DFT results

* GaAl6Sb3As4 (space group C2/m): HSE formation enthalpy -0.1 eV/atom
* ScSbNi2O6 (space group R3), -1.5% biaxial strain in the (11-20) plane, other dimensions held: GGA-PBEsol (remark: not the ground state) wavenumber of the lowest-lying optical phonon at the Brillouin zone centre (negative if imaginary) 171.3 cm-1
* ScAlF6 (space group Fm-3m, No. 225): GGA-PBEsol Hill-averaged shear modulus G_H 55.13 GPa, Hill-averaged Young's modulus 141.9 GPa, elastic stiffness coefficient c11 279.3 GPa, elastic stiffness coefficient c12 26.84 GPa, elastic stiffness coefficient c44 29.25 GPa
* Sc3AlO (space group P63/mmc, No. 194): WC density of electronic states g(E) within roughly 0.2 eV on either side of the Fermi level 1.073 states/eV per atom
* VWAl (space group Cmcm): vdW-DF2 density of electronic states g(E) within roughly 0.2 eV on either side of the Fermi level 0.511 states/eV per atom
* NiSnF6 (space group R-3, No. 148), -2% uniaxial strain along [0001]: GGA-PBEsol calculated band gap 1.2 eV
* Rb4Au4Se2TeS (space group Imm2, No. 44): HSE highest phonon frequency at q = 0 for the cell used in the calculation 325.1 cm-1, energy of mixing ΔE_mix (reference states: Rb2Au2SeTe and Rb2Au2SeS, both in space group Amm2) 1.863 meV/atom
* ZnN6 (space group P21/c, No. 14), +0.5% biaxial strain in the (100) plane: r²SCAN+D3(BJ) (remark: doubtful: the differences between the cells may be largely numerical noise or rounding; without LO-TO splitting) highest optical phonon frequency at Γ 2282 cm-1
* MgPt3Ag2 (space group P-3m1, No. 164): PET-OMat-S (machine-learned potential) wavenumber of the lowest-lying optical phonon at the Brillouin zone centre (negative if imaginary) 58.15 cm-1
* B3AlP3As (space group Pmm2): PET-OMat-S (machine-learned potential) bulk elastic modulus 120 GPa
* TaZrN2 (space group P-62m, No. 189): LDA mean atomic volume 11 Å^3/atom
* In3GaAlSb5 (space group R3m), +3% shear strain between [0001] and [1-100]: PET-OMAD-S (machine-learned potential) wavenumber of the lowest-lying optical phonon at the Brillouin zone centre (negative if imaginary) 25.75 cm-1
* WMoSi4 (space group P4/mmm): r²SCAN a-axis length 3.206 Å, unit-cell parameter c 7.811 Å, volumetric mass density 8.108 g/cm3, mean NN distance 2.588 Å
* rutile-type ZrO2: PET-OMat-S (machine-learned potential) mean atomic volume 13 Å^3/atom [experiment: ZrO2 (P21/c): volume 11.73 Å³/atom (298 K, diffraction)]
* Fr2MoAgCl6 (space group Fm-3m, No. 225): GGA-PBEsol (remark: without LO-TO splitting) highest optical phonon frequency at Γ 302 cm-1
* K2PbGeBr6 (space group R3): PET-MAD-S 1.6 (machine-learned potential) formation enthalpy -1.4 eV/atom